DFT results

CrNiTe2 (Imm2) by PBE -> volume per atom 20.3 Å³ per atom
wurtzite CdTe (P63mc) by MACE-MPA-0+D3(BJ) (machine-learned potential) -> volume per atom 35.1 Å³ per atom; vs measured: CdTe (F-43m): volume 34.01 Å³/atom (diffraction)